Computed values

NiGeO3 in R-3 | HSE06 | volume: 9.6 Å3/atom
TlHoTe4 in P4/nbm | HSE06 (remark: 4f levels left out) | calculated electronic band gap: 0.49 eV
Nb48Si15As in P1, (1-10) facet | r2SCAN | surface energy γ: 2.16 J/m^2
Li3RuO4 in P2/c | r2SCAN | volume: 8.9 Å3/atom [observed: volume 8.96 Å³/atom (293 K, diffraction)]
Sc18WMo2O36 in P-3, (0001) facet | r2SCAN | IP: 6.95 eV
Hf6ON in R-3, (2-1-13) facet | r2SCAN | surface energy γ: 2.03 J/m^2
V3Sb4 in C2/m | r2SCAN+rVV10 | elongation of the equilibrium crystal habit: 1.05 | flatness of the equilibrium crystal shape: 1.09 | Wulff area fraction of the main facet family: 26 % | area-weighted mean surface energy from the Wulff construction: 1.166 J/m^2 | ΔE_f (5 nm particle): -0.062 eV atom⁻¹ | sphericity of the equilibrium crystal shape: 0.94
NbFeB3 in Cmcm | r2SCAN | volume: 8.8 Å3/atom
BaGd2Si3O10 in P21/m | r2SCAN | K_0: 92 GPa
TaV2C2 in R-3m, neutral C-site vacancy | r2SCAN | vacancy-induced change in total magnetic moment: 0.00 μB
Ba2P2Se6 in P21/c | r2SCAN | net magnetic moment μ: 0.00 μB per atom
Sr3WO6 in Cc, Na on Sr's site | derived from HSE06, and from the study of a defect (r2SCAN, against HSE06's band edges) | depth of the dopant acceptor level from the nearest band edge: 1.47 eV